Computed values

Calculations on PtTe (space group P6₃/mmc, No. 194) with HSEsol yield a calculated band-gap energy of 0.00 eV. Measurements on PtTe (R-3m) find a band gap of 0 eV (a metal, no gap).
Calculations on Ge₆S₂SeTe₃ (space group C2/m, No. 12) with evGW0@r²SCAN yield a calculated band-gap energy of 0.24 eV.
With r²SCAN, we obtain for HfV₂NiSi₂ (space group R3̄m, No. 166) a calculated band-gap energy of 0.00 eV.
Calculations on a sheet of Ge₂SeTe (ε_biax = -0.75% in plane) with GGA-PBEsol yield a calculated band-gap energy of 0.51 eV.
With SCAN, we obtain for GeSiC₂ (space group R3m, No. 160) a calculated band-gap energy of 0.61 eV.
With r²SCAN+SOC, we obtain for HfZrTa₄Mo₂C₆ (space group Pm, No. 6) (under biaxial strain of -1.5% in the (010) plane) a calculated band-gap energy of 0.00 eV.
With r²SCAN+SOC, we obtain for M-Nb₂O₅ (uniaxial strain ε = +2% along [110]) a calculated band-gap energy of 2.20 eV. In experiments on unstrained Nb2O5 (phase not stated), the band gap is 3.4 eV (approximate).
With r²SCAN, we obtain for NbAg₂ (space group P6/mmm, No. 191) (sheared by +2.25% between the [0001] and [11̄00] axes) a calculated band-gap energy of 0.00 eV.